Compound, Symmetry, Case, Functional, Remark, Volume per atom [A^3/atom], experiment
AlB4N5, I-4m2, -1.5% biaxial strain in the (001) plane, GGA-PBEsol, -, 6.5, -
BeO, P42/mnm, -1.2% biaxial strain in the (100) plane, GGA-PBEsol, -, 7.1, unstrained BeO (P42/mnm): volume 6.97 Å³/atom (diffraction)
Ba3Sn2O7, Cmmm, +1% biaxial strain in the (001) plane, r²SCAN, -, 16.0, -
full-Heusler SnCo2Mn, -, -, HSE12s, doubtful, 16.1, volume 13.57 Å³/atom (diffraction)
GaCoMn2, "F-43m, #216", +3.6% (001) biaxial strain, SevenNet-l3i5 (machine-learned potential), -, 12.7, -
CaTiCu2, P4/mmm, -, MACE-MPA-0 (machine-learned potential), -, 18.3, -
Sn4AgPd, "P4/mmm, #123", -, GGA-PBEsol, -, 23.5, -
InCuSr2O3S, "P4/nmm, #129", -0.8% (001) biaxial strain, r2SCAN+D3(BJ)-ATM, -, 15.9, -